Calculated properties

According to PBEsol, CsCl-type HgLa has a cell volume per atom of 28.5 Å^3/atom. Experimentally, HgLa (Pm-3m) has a volume of 28.25 Å³/atom (diffraction).
According to LAK, W2IrAg (space group Pmm2) has a DOS near E_F (about ±0.2 eV) of 0.612 states/eV per atom and a ⟨v_F⟩ of 4.101 10⁵ m/s.
According to r2SCAN, zinc tin antimonide (space group I-42d) (+1.6% uniaxial strain along [001]) has a strain energy per atom of 1.299 meV/atom and a tension-positive uniaxial stress of 0.834 GPa.
At the PBEsol level, nickel germanate (space group Fd-3m) (+1.5% biaxial strain in the (001) plane) shows a computed bandgap of 0.55 eV.
According to PET-OMAD-S (machine-learned potential), TaPtAl2 (space group I4/mmm) (remark: without LO-TO splitting) has a top zone-centre optical mode of 310 cm^-1.
According to LDA, CrMnTe2 (space group Pnnm) has a cell parameter a of 5.904 Å, a b lattice parameter of 6.667 Å, a cell parameter along the c axis of 3.846 Å, a crystal density of 7.945 g/cm^3, an average nearest-neighbor distance of 2.665 Å and a min. Te–1NN distance of 2.665 Å.
According to MS2, Ga5GeSn2 (space group P3m1) has a computed bandgap of 0.00 eV.
At the HSE06 level, cobalt fluoride (space group P42/mnm) (remark: not the ground state) shows a maximum spin magnetic moment on a single atom of 2.798 μB. As measured, it has an ordered moment of 2.57 μB (for Co, at a low temperature).
At the rVV10 level, ordered InCl0.5I0.5 (space group Amm2) (+1.2% biaxial strain in the (001) plane) shows a cell parameter a of 4.798 Å, a b lattice parameter of 4.746 Å, a cell parameter along the c axis of 12.33 Å, a crystal density of 4.637 g/cm^3, an average nearest-neighbor distance of 3.041 Å and a min. In–1NN distance of 2.861 Å.
At the PBE level, N2WZr (space group P-6m2) shows a cell volume per atom of 11.1 Å^3/atom.
According to PBE, an ultrathin sheet of NbSbSe4 has a cell parameter a of 3.730 Å, a b lattice parameter of 6.818 Å, an average nearest-neighbor distance of 2.637 Å and a height difference Δz between the highest and lowest atoms of 3.139 Å.
At the LAK level, CoPdSi4 (space group R-3m) (at 16 GPa) (remark: doubtful: it relaxed to a cell whose proportions differ from the given one's by over 8%) shows a DOS near E_F (about ±0.4 eV) of 0.207 states/eV per atom.